Simulation summary

| Formula | Symmetry | System | Method | Result | observed |
|---|---|---|---|---|---|
| hexagonal Pt<sub>2</sub>Si | - | Cr on the Si site (Cr<sub>Si</sub>) (site 1 of 2), 16.7% Cr substitution | GGA-PBEsol | lattice constant a 6.607 angstrom; lattice parameter c 3.444 angstrom; mean dopant-site bond length (CN = 9) 2.535 angstrom; relative variation of the volume per atom 0.746 % | - |
| SrZn<sub>2</sub>GaGe | Fmm2 | - | r²SCAN | lattice constant a 6.069 angstrom; unit cell dimension b 6.080 angstrom; lattice parameter c 10.87 angstrom; mass density 5.977 g/cm^3; mean nearest-neighbour distance 2.701 angstrom; average distance from Ge to its 5 nearest neighbors 2.595 angstrom | - |
| SrPtGa<sub>3</sub> | C2/c | Li on the Ga site (Li<sub>Ga</sub>) (5-fold site), 1 out of 18 | r²SCAN | lattice constant a 6.300 angstrom; unit cell dimension b 10.48 angstrom; lattice parameter c 6.096 angstrom; mean dopant-site bond length (CN = 5) 2.666 angstrom; relative variation of the volume per atom 0.050 % | - |
| anti-ReO3 Cu<sub>3</sub>N | - | vanadium on the Cu site, 1 out of 24 | r²SCAN | lattice constant a 3.795 angstrom; mean dopant-site bond length (CN = 2) 1.930 angstrom; relative variation of the volume per atom 0.431 % | - |
| ZrTa<sub>2</sub> | P6<sub>3</sub>/mmc | Hf on the Ta site (Hf<sub>Ta</sub>) (6-fold site), 1 out of 24 | r²SCAN | lattice constant a 5.570 angstrom; lattice parameter c 8.994 angstrom; mean dopant-site bond length (CN = 6) 2.824 angstrom; relative variation of the volume per atom 0.421 % | - |
| RuAl<sub>6</sub>Si<sub>2</sub> | P-62m | - | r²SCAN | lattice constant a 6.737 angstrom; lattice parameter c 3.609 angstrom; mass density 3.736 g/cm^3; mean nearest-neighbour distance 2.535 angstrom; smallest interatomic separation 2.515 angstrom | - |
| Cd<sub>4</sub>SnSe<sub>5</sub> | I4/mmm | - | r²SCAN | lattice constant a 4.072 angstrom; lattice parameter c 28.66 angstrom; mass density 6.731 g/cm^3; mean nearest-neighbour distance 2.828 angstrom; smallest interatomic separation 2.809 angstrom | - |
| Cu<sub>2</sub>InSeS<sub>2</sub> | Cc | As on the Se site (As<sub>Se</sub>), 1 out of 6 | r²SCAN | lattice constant a 6.781 angstrom; unit cell dimension b 11.68 angstrom; lattice parameter c 6.743 angstrom; mean dopant-site bond length (CN = 4) 2.423 angstrom; relative variation of the volume per atom -0.141 % | - |
| Mg2CuAl | P4mm | Zn substituting for Mg (next to 1 Al, 4 Cu and 8 Mg), 1 in 16 | r²SCAN | lattice constant a 2.984 angstrom; lattice parameter c 7.619 angstrom; mean dopant-site bond length (CN = 13) 2.937 angstrom; relative variation of the volume per atom -1.447 % | - |
| MgTa<sub>2</sub>O<sub>6</sub> | P4<sub>2</sub>/mnm | - | r²SCAN | lattice constant a 4.724 angstrom; lattice parameter c 9.191 angstrom | a = 4.714, c = 9.204 Å (300 K, powder X-ray diffraction) |
| stannite Cu<sub>2</sub>CdSnSe<sub>4</sub> | - | Ge on the Se site (Ge<sub>Se</sub>), 1 out of 16 | r²SCAN | lattice constant a 5.829 angstrom; lattice parameter c 11.55 angstrom; mean dopant-site bond length (CN = 4) 2.501 angstrom; relative variation of the volume per atom -0.134 % | - |
| AgAuAl2STe3 | P1 | - | GGA-PBEsol | lattice constant a 6.058 angstrom; unit cell dimension b 6.101 angstrom; lattice parameter c 7.209 angstrom; mass density 5.929 g/cm^3; mean nearest-neighbour distance 2.469 angstrom; average distance from Ag to its 4 nearest neighbors 2.685 angstrom | - |